1. triclinic ZnGa2S2TeSe (space group P1), uniaxial [001] strain of +1.6%, laterally clamped: SCAN+rVV10 calculated smallest direct gap 1.841 eV
2. orthorhombic Ga4BPAs4 (space group Imm2), biaxially strained by +2% in the (100) plane, cell otherwise fixed: DFT-HSE06 calculated smallest direct gap 1.031 eV, energy relative to the unstrained cell 10.45 meV/atom, mean in-plane stress, positive in tension 3.994 GPa
3. tetragonal xenon(IV) fluoride (space group I4/m): evGW@r2SCAN calculated smallest direct gap 8.897 eV
4. rhombohedral IrInF6 (space group R-3m): HISS calculated smallest direct gap 5.156 eV
5. monoclinic La2ScGaO6 (space group C2/m), cell parameters taken from La2ScAlO6: evGW0@r2SCAN calculated smallest direct gap 6.157 eV
6. cubic KSbN2 (space group Fd-3m): r2SCAN+rVV10 calculated smallest direct gap 0.748 eV
7. orthorhombic lithium cyanide (space group Pnma), sheared by +3.6% between the [001] and [010] axes: r2SCAN0 calculated smallest direct gap 8.444 eV
8. trirutile-type magnesium ditantalate, (001) plane strained biaxially by -3%: DFT-HSE06 calculated smallest direct gap 4.796 eV, hole mass (harmonic mean over directions) 1.679 m_e, energy relative to the unstrained cell 23.71 meV/atom, mean in-plane stress, positive in tension -11.45 GPa; vs measured: unstrained MgTa2O6 (P42/mnm): band gap 4.28 eV (absorption edge in optical transmission)
9. hexagonal ordered Cs2.5K0.5Sb (space group P-6m2): DFT-HSE06 calculated smallest direct gap 0.837 eV
10. monoclinic C2H5N3O3 (space group Cc): rVV10 calculated smallest direct gap 3.242 eV
11. Sn4PtS10 (space group C2/m): GW (G0W0@r2SCAN) calculated smallest direct gap 2.509 eV
12. MgGeO3 (space group P4mm): GW (G0W0@PBE) calculated smallest direct gap 4.781 eV; vs measured: MgGeO3 (Pbca): optical gap 5.68 eV (polycrystal, 295 K, diffuse reflectance)
13. In3Ga5As8 (space group R3m), R3m order with 25% unlike pairs: DFT-HSE06 calculated smallest direct gap 0.585 eV
14. chalcopyrite lithium aluminum ditelluride: GW (G0W0@PBE) calculated smallest direct gap 3.229 eV
15. monoclinic Ag2ZnIn2S5 (space group Cm): mBJ calculated smallest direct gap 1.228 eV
16. trigonal elemental sulfur (space group P3_221), external pressure of 0.5 GPa: HSE06+D3 calculated smallest direct gap 3.519 eV, hole mass (harmonic mean over directions) 1.547 m_e
17. RbKSc2P2O (space group I4mm): DFT-HSE06 calculated smallest direct gap 0.865 eV
18. Mg2SiO4 (space group P-3m1): r2SCANh calculated smallest direct gap 6.513 eV; vs measured: Mg2SiO4 (forsterite, Pnma): band gap 8.7 eV (300 K, normal-incidence specular reflectance)
19. monoclinic CaMgHg2Zn3S7 (space group Cm), external pressure of 2 GPa: DFT-PBEsol calculated smallest direct gap 1.371 eV
20. orthorhombic silver metasilicate (space group P2_12_12_1), (001) plane strained biaxially by -0.75%: DFT-HSE06 calculated smallest direct gap 2.024 eV
21. triclinic C16H15 (space group P-1): HSE06+D3(BJ) (remark: doubtful: the cell isn't fully relaxed) calculated smallest direct gap 1.581 eV, hole mass (harmonic mean over directions) 2.121 m_e
22. monoclinic ordered Mo0.75W0.25O3 (space group Cm), (001) plane strained biaxially by +1%: GW (G0W0@HSE06) calculated smallest direct gap 3.720 eV
23. hexagonal zinc monoselenide (space group P6_3mc): DFT-r2SCAN calculated smallest direct gap 1.879 eV; vs measured: ZnSe (cubic, F-43m): band gap 2.8 eV
24. tetragonal hafnium germanate (space group I4_1/a): DFT-HSE06 calculated smallest direct gap 6.326 eV, median energy of the optical transitions 11.58 eV